Simulation summary

1. PbSn4S5 (I4): PET-OMat-S (machine-learned potential) (remark: without LO-TO splitting) top zone-centre optical mode 196 cm⁻¹
2. CS$_{2}$ (P4$_{2}$/mnm), at 0.5 GPa: HSE06+D3 (remark: without LO-TO splitting) top zone-centre optical mode 1550 cm⁻¹; vs experimental value: CS2 (Cmce) at ambient pressure: highest zone-centre phonon = 1530 cm⁻¹ (ATR infrared)